Calculated properties

| compound | space group | system | theory | remark | result | measured |
|---|---|---|---|---|---|---|
| CsPb2F5 | I4/mmm | - | WC | - | average volume per atom 19.0 Å³/atom | - |
| Mg4 O7 Zn3 | I4/mmm | -4.5% biaxial strain in the (001) plane | rigid-ion Morse (force field) | - | energy relative to the unstrained structure 49.31 meV atom⁻¹; average in-plane normal stress (+ tensile, − compressive) -21.17 GPa | - |
| Al3 Ga2 Ir1 Sc3 | P-62m | - | PBEsol | - | average volume per atom 17.3 Å³/atom | - |
| Nb3C | Immm | - | PBEsol | - | lowest optical-branch frequency at the BZ center (negative for an imaginary mode) 148.2 cm-1 | - |
| Ni4 Sb4 Ti2 Zr1 | I-42m | - | DD-r2SCANH+SOC | - | calculated band gap 0.98 eV | - |
| ordered Hf0.5Ti0.5PdCuAl | P-4m2 | - | PBEsol | without LO-TO splitting | top zone-centre optical mode 296 cm-1 | - |
| Mn2 O6 Zr1 | P-31m | at 7.5 GPa | MACE-MPA-0 (machine-learned potential) | not the ground state; without LO-TO splitting | top zone-centre optical mode 720 cm-1 | - |
| Ag2 Cu1 Mg1 | I4/mmm | +2.4% biaxial strain in the (110) plane | PBEsol | without LO-TO splitting | top zone-centre optical mode 255 cm-1 | - |
| zirconium monotelluride | P4/nmm | -2.4% biaxial strain in the (001) plane | LDA | - | average volume per atom 22.8 Å³/atom | unstrained ZrTe (P-6m2): volume 23.63 Å³/atom (diffraction) |
| Ca1 Cd1 Mg2 O4 | Cmmm | -1.5% biaxial strain in the (001) plane | r2SCAN+D3(BJ)-ATM | - | average volume per atom 11.3 Å³/atom | - |
| Cl6 Li1 Rb1 Sn1 | P312 | - | PET-OMat-S (machine-learned potential) | - | lowest optical-branch frequency at the BZ center (negative for an imaginary mode) 45.22 cm-1 | - |
| Ir1 Mn7 | I4/mmm | - | PBEsol | doubtful | net spin moment 0.10 μB per atom | - |
| ordered Zn0.2Cd0.8S0.4Se0.6 | R3m | +1% biaxial strain in the (0001) plane | DD-r2SCANH | - | calculated band gap 1.96 eV | - |
| ordered Mg1.5Zn0.5GeO4 | P-3m1 | - | r²SCAN | - | average volume per atom 11.0 Å³/atom | - |
| Al1 Ti2 | P-62m | - | SOGGA | - | lowest optical-branch frequency at the BZ center (negative for an imaginary mode) 182.1 cm-1 | - |
| Ir1 Na1 S2 | R3m | - | PBEsol | - | lowest optical-branch frequency at the BZ center (negative for an imaginary mode) 107.2 cm-1 | - |
| Au1 In1 | I41/amd | - | HSE06 | doubtful: it includes the strain energy of another functional's geometry | enthalpy of formation -0.08 eV/atom | Au1 In1 (phase not stated): formation enthalpy -10.8 kcal/mol (298.15 K) |
| As3 B4 Ga1 P1 Sb1 | P1 | - | DSH | - | calculated band gap 1.49 eV | - |
| zinc molybdate | P21/c | -1.5% biaxial strain in the (001) plane | r²SCAN | - | unit cell dimension a 5.920 Å; length of lattice vector b 10.09 Å; c 11.88 Å; density 2.422 g cm⁻³; mean NN distance 1.785 Å; shortest Mo–neighbor distance in the first coordination shell 1.759 Å | unstrained ZnMoO4 (P-1): density 4.34 g/cm³ |
| SnGe3C2 | Cm | - | SevenNet-0 (machine-learned potential) | doubtful: it relaxed to a cell whose proportions differ from the given one's by over 8% | average volume per atom 17.5 Å³/atom | - |
| Ru2PtNi | P4mm | - | r²SCAN | - | room-temperature resistivity 14.0 uOhm cm | - |
| Al1 In1 Mg1 Se4 | I-4 | - | BLYP | - | enthalpy of formation -1.07 eV/atom | - |
| C6 Cr1 Si2 W3 | P3m1 | - | HSE06 | - | N(E) within ~0.4 eV of EF 0.277 states/eV per atom; spin polarization P close to the Fermi level 24.55 %; maximum site-projected spin moment 2.356 μB | - |
| SrO | P63/mmc | - | HSE06 | - | calculated band gap 4.53 eV | SrO (Fm-3m): band gap 5.7 eV |
| iron(III) tantalate | F222 | - | rev-vdW-DF2 | - | maximum site-projected spin moment 3.687 μB | FeTaO4 (P42/mnm): ordered moment 2.96 μB (for Fe, 77 K) |
| Cu1 Mn1 P4 | P2/m | - | AM05 | doubtful: it includes the strain energy of another functional's geometry | enthalpy of formation -0.30 eV/atom | - |
| Ag4CuGaAs | P4/mmm | - | SevenNet-0 (machine-learned potential) | doubtful: it relaxed to a cell whose proportions differ from the given one's by over 8% | average volume per atom 18.3 Å³/atom | - |
| Al2 Ru1 Ti1 | F-43m | - | SCAN | - | enthalpy of formation -0.68 eV/atom | - |
| ordered InP0.75Sb0.25 | R3m | - | PBEsol | - | bulk modulus B 58 GPa | - |
| Hf1 S4 Sn1 | P2/m | - | HSE06+D3(BJ) | - | calculated band gap 0.86 eV | - |
| ordered Mg0.75Zn0.25Se0.25Te0.75 | Cm | +1.5% biaxial strain in the (100) plane, other dimensions held | r²SCAN | - | energy relative to the unstrained structure 4.124 meV atom⁻¹; average in-plane normal stress (+ tensile, − compressive) 1.394 GPa | - |
| N1 Se1 Ti1 Zr1 | P-6m2 | - | PBEsol | - | bulk modulus B 173 GPa | - |